DFT results

PBEsol gives silica (SiO₂) (P2₁2₁2₁, No. 19) a volume of 14.9 A^3/atom. In the lab, SiO2 (P212121) shows a volume of 15.57 Å³/atom (diffraction).
MACE-MPA-0 (machine-learned potential) gives CdZnO₂ (R3̄m, No. 166) a formation energy per atom of -1.26 eV atom⁻¹.
r2SCAN predicts that LiZnH2 (P4/mmm) has a formation energy per atom of -0.02 eV atom⁻¹.
LDA gives KNa₃Ga₆ (I4mm, No. 107) (+3% (001) biaxial strain, out-of-plane dimension fixed) (remark: doubtful) a ΔE vs. the undeformed cell of 12.73 meV/atom.
r2SCAN gives TaNbC (P3m1, No. 156) a total DOS at the Fermi energy of 0.243 states/eV per atom.
PBE predicts that BiTiO3 (R3m) has a formation energy per atom of -2.00 eV atom⁻¹.
PET-MAD-S 1.6 (machine-learned potential) predicts that Pb3Se2Te (Immm) has a formation energy per atom of -0.62 eV atom⁻¹.
PET-MAD-S 1.6 (machine-learned potential) predicts that TaNbC₂ (P3̄m1, No. 164) has a bulk modulus K of 240 GPa.